1. anti-CdCl2-type Cs$_{2}$O in #166, 4.5 GPa: HSE06@PBE theoretical lowest direct bandgap 3.968 eV [experiment: Cs2O (R-3m) at ambient pressure: smallest direct gap = 2.2 eV (powder, 4.2 K, optical absorption)]
2. NaInSe$_{2}$ in #166, +1.2% (0001) biaxial strain: PBE+rVV10L theoretical lowest direct bandgap 1.127 eV
3. BeO in F-43m: HSE06@PBE theoretical lowest direct bandgap 9.551 eV [experiment: BeO (wurtzite, P63mc): band gap = 10.6 eV]
4. half-Heusler LiMgAs, 20 GPa: MS2 theoretical lowest direct bandgap 3.554 eV